Task: estimate the PBEsol result for zinc-blende boron antimonide.
Answer: average volume per atom 17.9 Å3/atom

Q: What does r²SCAN give for ZB gallium monoarsenide (fixed AlAs cell)?
A: The mean nearest-neighbour (NN) spacing is 2.458 angstrom and the average Ga-site bond length (4 nearest neighbors) is 2.458 angstrom.

Q: What does PBE give for a 2D slab of zinc(II) chloride?
A: The computed Eg^dir is 4.477 eV.

Task: estimate the LDA result for CdSiN2 (#160).
Answer: E_form -0.56 eV per atom

Q: What does MACE-MPA-0 (machine-learned potential) give for Ca3BiVO7 (#107)?
A: The average volume per atom is 14.3 Å3/atom.

Task: estimate the PET-OMAD-S (machine-learned potential) result for Mg3Zn2CdS3Se3 (P31m).
Answer: average volume per atom 23.4 Å3/atom

Q: What does PBE give for Al8C3Si3 (#8) (biaxially strained by +1% in the (001) plane)?
A: The lattice constant a is 19.09 angstrom, the b is 3.188 angstrom, the c is 7.470 angstrom, the mass density is 2.468 g/cm3, the mean nearest-neighbour (NN) spacing is 2.161 angstrom and the smallest first-neighbour distance of carbon is 1.964 angstrom.

Task: estimate the r²SCAN+rVV10 result for SnSSe (#12) (uniaxial strain ε = +0.5% along [010]) (remark: doubtful).
Answer: hole conductivity effective mass (directional harmonic mean) 0.737 m0

Q: What does MS2 give for a sheet of CoTe2?
A: The workfunction is 5.38 eV.

Task: estimate the PET-OMat-S (machine-learned potential) result for TaW2Re (#216).
Answer: wavenumber of the lowest-lying optical phonon at the Brillouin zone centre (negative if imaginary) 155.4 cm⁻¹

Task: estimate the PBE result for GeTiO4 (#14) (fixed GeSiO4 cell).
Answer: mean nearest-neighbour (NN) spacing 1.841 angstrom and average Ti-site bond length (6 nearest neighbors) 1.893 angstrom

Q: What does PBEsol give for Cd2AsBr (P3m1) (+0.5% biaxial strain in the (0001) plane)?
A: The wavenumber of the lowest-lying optical phonon at the Brillouin zone centre (negative if imaginary) is 32.17 cm⁻¹.

Task: estimate the PBEsol result for ordered Sn0.125Si0.375Ge0.5 (#121) (sheared by +3.6% between the [001] and [110] axes).
Answer: strain energy 5.564 meV per atom and shear stress component 2.168 GPa

Q: What does MACE-MPA-0 (machine-learned potential) give for zirconium orthogermanate (#115)?
A: The average volume per atom is 11.0 Å3/atom.
Experimentally, ZrGeO4 (I41/a) has a volume of 10.41 Å³/atom (diffraction).

Q: What does LDA give for O3-NaCoO2 (R-3m)?
A: The incompressibility is 169 GPa.

Q: What does LDA give for a 2D slab of HfZrSe2Te2 (under an in-plane biaxial strain of +2.4%) (remark: doubtful)?
A: The workfunction is 4.97 eV.

Task: estimate the PBEsol result for RuCo2 (#164) (fixed FeCo2 cell) (remark: doubtful).
Answer: total magnetic moment per atom 0.73 μ_B/atom

Task: estimate the LDA result for Tl3Ge (#194) (fixed Tl3Pb cell) (remark: doubtful).
Answer: density of states within about 0.2 eV of the Fermi energy 0.558 states/eV per atom

Q: What does PBEsol give for a 2D slab of HfMoS4?
A: The mean nearest-neighbour (NN) spacing is 2.434 angstrom, the vertical height h between the lowest and highest atoms is 3.158 angstrom, the lattice constant a is 3.283 angstrom, the b is 5.810 angstrom and the average Hf-site bond length (6 nearest neighbors) is 2.519 angstrom.

Task: estimate the r²SCAN result for fcc gold (at 16 GPa).
Answer: density of states within about 0.2 eV of the Fermi energy 0.252 states/eV per atom, Fermi-surface average of vF 14.72 10⁵ m/s, orientationally averaged unscreened plasma frequency 9.607 eV and orientation-averaged ρλ product 7.963 10⁻¹⁶ Ω m²
In experiments on Au (Fm-3m) at ambient pressure, the plasma energy is 8.6 eV (Drude fit to optical data).

Task: estimate the PBE+D3(BJ) result for AgSbCl4 (#12) (biaxially strained by +1% in the (100) plane).
Answer: strain energy 0.498 meV per atom and ⟨σ∥⟩ (tension positive) 0.373 GPa

Task: estimate the PET-OMat-S (machine-learned potential) result for ordered Ge0.25Si0.75O2 (#10).
Answer: average volume per atom 8.5 Å3/atom

Q: What does SevenNet-0 (machine-learned potential) give for In2AlAs2Sb (#156)?
A: The wavenumber of the lowest-lying optical phonon at the Brillouin zone centre (negative if imaginary) is 34.86 cm⁻¹.

Task: estimate the mBJ result for ordered ZnS0.75Se0.25 (#6) ([001] axis strained by +1.5%, remaining dimensions unchanged).
Answer: hole conductivity effective mass (directional harmonic mean) 0.592 m0